Calculated properties

According to DFT-PBE, the (010) face of PdSe2 (space group Pa-3) (film thickness 12.5 Å) (remark: doubtful: it includes the strain energy of another functional's geometry) has a surface formation energy of 0.10 J m-2. At the EAM (force field) level, Co2FeNi2Pd3 (space group Pm) shows a mean atomic volume of 12.7 Å3/atom. According to DFT-PBEsol, the (11-20) face of Cd3S2Se (space group P3m1) (film thickness 4.3 Å) (remark: doubtful: it includes the strain energy of another functional's geometry) has a surface formation energy of 0.40 J m-2. According to DFT (r2SCAN), the (010) face of Ge4NbTi (space group Amm2) (film thickness 3.7 Å) has a work function Φ of 4.65 eV. According to revTPSS, a sheet of Janus SnSSe (space group P3m1) (1 layer) (remark: doubtful) has an ionisation energy of 6.07 eV. At the DFT-PBEsol level, a slab model of the (0001) surface of RbSn3 (~8 Å thick, outermost Rb replaced by Ba) shows a nearest-neighbor distance averaged over all atoms of 3.152 Å, a thickness excluding van der Waals radii of 4.899 Å and a first-neighbor distance from a substitutional site to the film's host atoms of 3.396 Å. According to DFT-PBEsol, the (100) face of O2TeY2 (space group I4/mmm) (film thickness 7.8 Å) has a nearest-neighbor distance averaged over all atoms of 2.320 Å, a geometric slab thickness excluding atomic radii of 5.974 Å and a separation of the closest pair of atoms of 2.079 Å. At the PET-OMAD-S (machine-learned potential) level, rocksalt AgBr shows a mean atomic volume of 22.9 Å3/atom. In experiments on it, the volume is 24.04 Å³/atom (diffraction). According to PBE+D3, carbon substituting for nitrogen in w-BN (space group P6_3mc) (1/18 substitution) (remark: doubtful: it includes the strain energy of another functional's geometry) has a ΔE_sub of 4.42 eV. At the GLLB-SC level, TiSn2S6 (space group C2/m) shows an electron effective mass m* of 0.94 m0. According to DFT-PBE, Ta3SbN4O4 (space group Cm) has a mean atomic volume of 13.9 Å3/atom. According to DFT-PBE, Cd substituting for Mg in MgHfB4 (space group Pmmm) (1 in 4) has a density of states within about 0.4 eV of the Fermi energy of 0.198 states/eV per atom. At the DFT-PBE level, the (100) face of AsGa3P2 (space group I-4m2) (film thickness 3.9 Å) shows a computed band-gap energy of 1.73 eV. At the DFT-PBEsol level, the (11-20) face of BaSi2 (space group P6/mmm) (film thickness 4.1 Å) shows a density of states within about 0.2 eV of the Fermi energy of 0.476 states/eV per atom. According to r²SCAN+rVV10, neutral zirconium on the hafnium site (site 3 of 3) in ordered Hf0.75Zr0.25Se1.25Te0.75 (space group Pm) (supercell size: 24 atoms, reference: pure elements) (remark: doubtful: it includes the strain energy of another functional's geometry) has a defect formation energy of -0.15 eV. According to r²SCAN+rVV10, the (11-20) face of Ca3S2Se (space group P-6m2) (film thickness 10.0 Å) has an electron affinity of 2.24 eV. At the vdW-DF-cx level, O6PbSr2Zr (space group P4/mbm) shows an electron effective mass m* of 0.32 m0. At the WC level, AgAl2Ni (space group R-3m) shows a Debye temperature (elastic) of 378.3 K. At the DFT (r2SCAN) level, B2C2Y (space group P4/mbm) shows a lattice constant a of 5.336 Å and a lattice constant c of 3.581 Å. Experiment gives it a = 5.351, c = 3.561 Å (powder X-ray diffraction). According to DFT-PBE, a neutral tellurium vacancy (next to 6 Sb) in a sheet of GeSb2Te4 (supercell size: 28 atoms, reference: pure elements) has a defect formation energy of 1.56 eV. According to revPBE, HfS3SeSn (space group C2/m) (remark: doubtful: it includes the strain energy of another functional's geometry) has a formation energy referenced to the P-3m1 phases of Sn2SeS3 and Hf2SeS3 of 44.35 meV per atom. At the r²SCAN+rVV10 level, Mo2Nb (space group P-3m1) (remark: doubtful: it includes the strain energy of another functional's geometry) shows a ΔEf of -0.07 eV/atom. According to rev-vdW-DF2, a sheet of CrSiTe3 (space group R-3) (2 layers) has an ionisation energy of 5.18 eV. At the HSE06@PBE level, the (110) surface of LiI (space group Fm-3m) (4.3 Å film) shows an ionisation energy of 6.75 eV. Experiment gives LiI (Fm-3m) an ionisation energy of 7.3 eV (photoemission threshold). According to DFT (r2SCAN), the (110) surface of ThGe2 (space group I41/amd) (5.7 Å film) has a density of states within about 0.2 eV of the Fermi energy of 0.506 states/eV per atom. At the HSE06+D3(BJ) level, ordered Sc0.8In0.2N (space group C2/m) shows a computed band-gap energy of 1.78 eV. At the DFT-PBE level, the (10-10) face of GeMnPd (space group P-62m) (film thickness 10.0 Å) (remark: doubtful: it includes the strain energy of another functional's geometry) shows a surface formation energy of 1.20 J m-2. According to DFT-PBEsol, ordered In0.5Ga0.5As0.5Sb0.5 (space group P3m1) has a density of states within about 0.4 eV of the Fermi energy of 0.137 states/eV per atom. At the DFT-PBE level, MnPtSb (space group F-43m) shows a density of states within about 0.2 eV of the Fermi energy of 0.304 states/eV per atom, a mean Fermi speed of 7.070 10⁵ m/s, a spin polarisation in the vicinity of the Fermi level of 65.66 % and a largest atomic spin magnetic moment of 3.875 Bohr magnetons. Measurements on it find an ordered moment of 4.02 μB (for Mn, XMCD sum rules). At the DFT-PBE level, the (010) face of Al3BP4 (space group Cm) (film thickness 9.3 Å) shows a surface formation energy of 0.62 J m-2. According to DFT-PBE, a 2D form of ordered GaTe0.5Se0.25S0.25 (remark: doubtful) has an electron affinity of 3.98 eV. At the PBEsol0 level, nitrogen substituting for oxygen (site 4 of 4) in O3SiZn (space group Imm2) (with 16.7% nitrogen) (remark: doubtful) shows a computed largest eigenvalue gap in the neighborhood of the Fermi level of 2.572 eV.